{"formula": "CoCu2In2", "sg": "P3m1, no. 156", "case": "at 16 GPa", "xc": "GGA-PBEsol", "magnetic moment per atom [μB/atom]": 0.00}
{"formula": "MnGa2S2O2", "sg": "C2, no. 5", "xc": "r²SCAN", "remark": "not the ground state", "magnetic moment per atom [μB/atom]": 0.71}
{"formula": "TiAlO3", "sg": "R-3, no. 148", "xc": "GAM", "magnetic moment per atom [μB/atom]": 0.20}
{"formula": "LaMn2Ge2", "sg": "Fmmm, no. 69", "xc": "LDA", "magnetic moment per atom [μB/atom]": 0.93, "expt.": "LaMn2Ge2 (I4/mmm): saturation moment per atom 0.62 μB (single crystal, 0 K, magnetization)"}
{"formula": "CoPdNi4", "sg": "P3m1, no. 156", "case": "uniaxial strain ε = -1.2% along [11-20]", "xc": "HSE", "remark": "doubtful: the cell isn't fully relaxed", "magnetic moment per atom [μB/atom]": 0.98}
{"formula": "anti-ThCr2Si2-type Gd2BiO2", "xc": "PBEsol+SOC", "magnetic moment per atom [μB/atom]": 2.77}
{"formula": "Nb4V2CN", "sg": "P-3m1, no. 164", "xc": "r²SCAN", "magnetic moment per atom [μB/atom]": 0.48}
{"formula": "VAu2", "sg": "Cmcm, no. 63", "xc": "HSEsol", "magnetic moment per atom [μB/atom]": 0.00}
{"formula": "PdMn7", "sg": "Fm-3m, no. 225", "case": "(001) biaxial strain, ε = -1%", "xc": "GGA-PBEsol", "remark": "doubtful: the cells may be in different spin or electronic states, so their differences needn't come from the stated change", "magnetic moment per atom [μB/atom]": 0.26}
{"formula": "L12 Ni3In", "xc": "WC", "magnetic moment per atom [μB/atom]": 0.18}
{"formula": "NiWF6", "sg": "R-3, no. 148", "xc": "PBEsol0", "magnetic moment per atom [μB/atom]": 0.00}
{"formula": "BaSr2NiS4", "sg": "C2/c, no. 15", "xc": "GAM", "remark": "not the ground state", "magnetic moment per atom [μB/atom]": 0.25}
{"formula": "FeNi4", "sg": "Immm, no. 71", "case": "+3% equibiaxial strain in (100), other strain components zero", "xc": "r²SCAN", "magnetic moment per atom [μB/atom]": 1.18, "expt.": "unstrained Fe0.2Ni0.8 (alloy, Fm-3m): saturation moment per atom 1.03 μB (magnetisation)"}
{"formula": "Mn2PtGe", "sg": "P4/mmm, no. 123", "case": "uniaxial [100] strain of -3.6%, laterally clamped", "xc": "r²SCAN", "magnetic moment per atom [μB/atom]": 1.93}
{"formula": "MnNi2CuN", "sg": "P4/mmm, no. 123", "xc": "LDA", "remark": "not the ground state", "magnetic moment per atom [μB/atom]": 0.72}
{"formula": "SrCo3Ga2", "sg": "P6/mmm, no. 191", "xc": "GGA-PBEsol", "remark": "doubtful", "magnetic moment per atom [μB/atom]": 0.28}
{"formula": "Cd2MnI5Cl", "sg": "Cm, no. 8", "case": "uniaxial strain ε = -3% along [100]", "xc": "DSH", "magnetic moment per atom [μB/atom]": 0.56}
{"formula": "MnPt2", "sg": "Immm", "xc": "GGA-PBEsol", "remark": "not the ground state", "magnetic moment per atom [μB/atom]": 1.12}
{"formula": "Fe7Al2", "sg": "P-3m1, no. 164", "case": "at 3 GPa", "xc": "HSE", "magnetic moment per atom [μB/atom]": 2.11}
{"formula": "WNi4", "sg": "R-3m, no. 166", "xc": "r²SCAN", "magnetic moment per atom [μB/atom]": 0.50}
{"formula": "rhombohedral lanthanum ferrite", "sg": "R-3c, no. 167", "case": "(0001) biaxial strain, ε = -2.4%", "xc": "r²SCAN+rVV10", "magnetic moment per atom [μB/atom]": 0.91, "expt.": "unstrained LaFeO3 (orthorhombic perovskite, Pnma): saturation moment per atom 0.0088 μB (single crystal, in a saturating field, weak ferromagnetic moment of canted antiferromagnet)"}
{"formula": "Li2OsCl6", "sg": "R-3, no. 148", "xc": "r²SCAN+D3(BJ)", "magnetic moment per atom [μB/atom]": 0.22}
{"formula": "NiWO4", "sg": "P2/c", "xc": "r²SCAN+rVV10", "remark": "not the ground state", "magnetic moment per atom [μB/atom]": 0.33}
{"formula": "RbVCl3", "sg": "P63/mmc, no. 194", "case": "lattice fixed to that of CsVCl3", "xc": "WC", "magnetic moment per atom [μB/atom]": 0.60}